With PBEsol, we obtain for In₂GaAl₃N₆ (P3m1, #156) a hole effective mass (harmonic mean over directions) of 0.639 m₀.
Calculations on Mg2CdZn3O6 (P3m1) (+2.4% biaxial strain in the (11-20) plane) with r2SCAN+D4 yield a hole effective mass (harmonic mean over directions) of 1.166 m₀.
With r²SCAN, we obtain for WMoO₆ (P4cc, #103) (-2.25% equibiaxial strain in (001)) a hole effective mass (harmonic mean over directions) of 1.044 m₀, an E(ε) − E(0) of 9.327 meV per atom and a mean biaxial stress (tension positive) of -4.902 GPa.
Calculations on Ge₇Si₃ (R3m, #160) with PBE yield a hole effective mass (harmonic mean over directions) of 0.069 m₀, a G_Hill of 51.44 GPa, a VRH-averaged elastic modulus E of 123.6 GPa, a C11 of 144.5 GPa and a C12 of 35.26 GPa.
Calculations on Pb₂SrTi₃O₉ (Amm2, #38) (in the unit cell of Ba₂SrTi₃O₉) with r²SCAN yield a hole effective mass (harmonic mean over directions) of 0.766 m₀.
With LDA, we obtain for B3Sb2As (Imm2) (+1.5% biaxial strain in the (001) plane) a hole effective mass (harmonic mean over directions) of 0.232 m₀, an E(ε) − E(0) of 5.506 meV per atom and a mean biaxial stress (tension positive) of 3.597 GPa.
With PBEsol, we obtain for Cu₂AlGaS₄ (I4̄, #82) a hole effective mass (harmonic mean over directions) of 0.489 m₀.
With PBE+D3(BJ), we obtain for W₂Mo₂S₇Se (Pm, #6) (-1.5% equibiaxial strain in (001)) a hole effective mass (harmonic mean over directions) of 0.798 m₀, an E(ε) − E(0) of 7.474 meV per atom and a mean biaxial stress (tension positive) of -4.440 GPa.
With PBE+D3, we obtain for orthorhombic tridymite (SiO2) (C2221) (+1% uniaxial strain along [010]) (remark: doubtful) a hole effective mass (harmonic mean over directions) of 2.668 m₀.
Calculations on HfSi₅N₈ (Pm, #6) (in the unit cell of GeSi₅N₈) with AM05 yield a hole effective mass (harmonic mean over directions) of 1.093 m₀.
With r2SCAN+rVV10, we obtain for TiSiC2 (P3m1) (+1.5% biaxial strain in the (0001) plane, other dimensions held) a hole effective mass (harmonic mean over directions) of 0.399 m₀, an E(ε) − E(0) of 7.256 meV per atom and a mean biaxial stress (tension positive) of 6.742 GPa.
With r2SCAN+rVV10, we obtain for CdCl2-type NiCl₂ (R3̄m, #166) a hole effective mass (harmonic mean over directions) of 1.178 m₀ and a largest local spin magnetic moment μ_spin of 1.563 μ_B. As measured, it has an ordered moment of 2.11 μB (for Ni).
Calculations on NaLaTi₂O₆ (P4/mmm, #123) (in the unit cell of NaLaZr₂O₆) with r²SCAN (remark: doubtful) yield a hole effective mass (harmonic mean over directions) of 1.602 m₀.
Calculations on cubic Cs₃Sb (Fm3̄m, #225) (under uniaxial strain of +2.4% in the [110] direction) with GLLB-SC (remark: doubtful) yield a hole effective mass (harmonic mean over directions) of 0.900 m₀.
With LAK, we obtain for GaB₄P₅ (Cm, #8) (-1.2% equibiaxial strain in (001)) (remark: doubtful) a hole effective mass (harmonic mean over directions) of 0.309 m₀.
With LDA, we obtain for NaICl2 (R-3m) a hole effective mass (harmonic mean over directions) of 1.308 m₀.
With PBEsol, we obtain for monoclinic ZrO₂ (remark: doubtful) a hole effective mass (harmonic mean over directions) of 2.764 m₀.
With PBEsol, we obtain for CsAu3O2 (P-3m1) a hole effective mass (harmonic mean over directions) of 0.468 m₀, a G_Hill of 4.03 GPa, a VRH-averaged elastic modulus E of 10.90 GPa, a C11 of 27.78 GPa and a C12 of 15.41 GPa.
With PBEsol, we obtain for Sc₃PO₇ (R3m, #160) a hole effective mass (harmonic mean over directions) of 2.886 m₀.
With r2SCAN+rVV10, we obtain for Mo2S3Se (Pmm2) a hole effective mass (harmonic mean over directions) of 0.731 m₀.
With PBEsol, we obtain for MgCd₂ZnS₄ (P3m1, #156) (under uniaxial strain of +0.8% in the [112̄0] direction) a hole effective mass (harmonic mean over directions) of 0.500 m₀, an E(ε) − E(0) of 0.196 meV per atom and a σ_uniaxial (tensile > 0) of 0.433 GPa.
Calculations on Mg₂Cd₄S₃Se₃ (P3m1, #156) (pressure: 2 GPa) with r²SCAN yield a hole effective mass (harmonic mean over directions) of 0.467 m₀.
Calculations on Zn4SnSiO8 (I-4) with PBEsol (remark: doubtful) yield a hole effective mass (harmonic mean over directions) of 3.106 m₀.
With rSCAN, we obtain for cubic perovskite YAlO₃ (Pm3̄m, #221) a hole effective mass (harmonic mean over directions) of 0.761 m₀.